Computed values

We ran r2SCAN+rVV10 on the sodium thallium telluride NaTlTe2 (space group I-42d) and found that its magnetization M is 0.0 μB per atom.

When Cs2TeBr2F4 (space group I4/mmm) is calculated with r2SCAN, the magnetization M is 0.0 μB per atom.

We ran r2SCAN on the aluminum vanadium oxide AlVO4 (space group I-4) and found that its magnetization M is 0.0 μB per atom.

When the hafnium sulfide Hf2S (space group P6_3/mmc) is calculated with r2SCAN+D4, the magnetization M is 0.0 μB per atom.

When CeAsS (space group P4/nmm) is calculated with PBE, the magnetization M is 0.2 μB per atom.

When the barium magnesium arsenide BaMgAs (space group I4/mmm) is calculated with r2SCAN, the magnetization M is 0.0 μB per atom.

We ran r2SCAN+rVV10 on SrBi2Te2S2 (space group R-3m) and found that its magnetization M is 0.0 μB per atom.

We ran r2SCAN on La2Ti2O5Te2 (space group I4/mmm) and found that its magnetization M is 0.0 μB per atom.

We ran HSEsol on ordered Cs2SbI1.5Cl4.5 (space group Amm2) and found that its magnetization M is 0.0 μB per atom.

When ordered Rb0.5Na0.5FeO2 (space group P2_1) is calculated with r2SCAN, the magnetization M is 0.0 μB per atom.

When Li5PO (space group Cmc2_1) is calculated with r2SCAN+rVV10, the magnetization M is 0.0 μB per atom.

We ran PBE on the cesium tungsten fluoride CsWF7 (space group R3m) and found that its magnetization M is 0.0 μB per atom.

We ran HSE06+D3 on α-MoCl3 and found that its magnetization M is 0.0 μB per atom.

We ran PBE on intermetallic LiTi4Sn3 (space group P-6c2) and found that its magnetization M is 0.0 μB per atom.

When the barium lanthanum manganese oxide BaLaMnO4 (space group I4mm) is calculated with r2SCAN, the magnetization M is 0.0 μB per atom.

Experimentally, NaFeO2 (R-3m) has a saturation moment per atom of 1.25 μB (in a saturating field, pulsed-field magnetization to 25 T). We ran r2SCAN on the sodium iron oxide NaFeO2 (space group Pna2_1) and found that its magnetization M is 0.0 μB per atom.

We ran r2SCAN+U on K2NiF5 (space group Pbam) and found that its magnetization M is 0.0 μB per atom.

We ran r2SCAN+rVV10 on Nb3Al2C (space group P4132) and found that its magnetization M is 0.0 μB per atom.

When the sodium lutetium telluride NaLuTe2 (space group P6_3/mmc) is calculated with r2SCAN+rVV10, the magnetization M is 0.0 μB per atom.

We ran r2SCAN on Nb3N (space group R-3c) and found that its magnetization M is 0.0 μB per atom.

We ran r2SCAN+rVV10 on the copper nickel sulfide CuNiS6 (space group P2/m) and found that its magnetization M is 0.1 μB per atom.

When Li3Mn4As4 (space group P-42m) is calculated with r2SCAN, the magnetization M is 0.8 μB per atom.

We ran r2SCAN on intermetallic TaNiPt (space group Ama2) and found that its magnetization M is 0.0 μB per atom.

We ran HSE06 on ordered Cs0.5Na0.5TlBeF4 (space group P3m1) and found that its magnetization M is 0.0 μB per atom.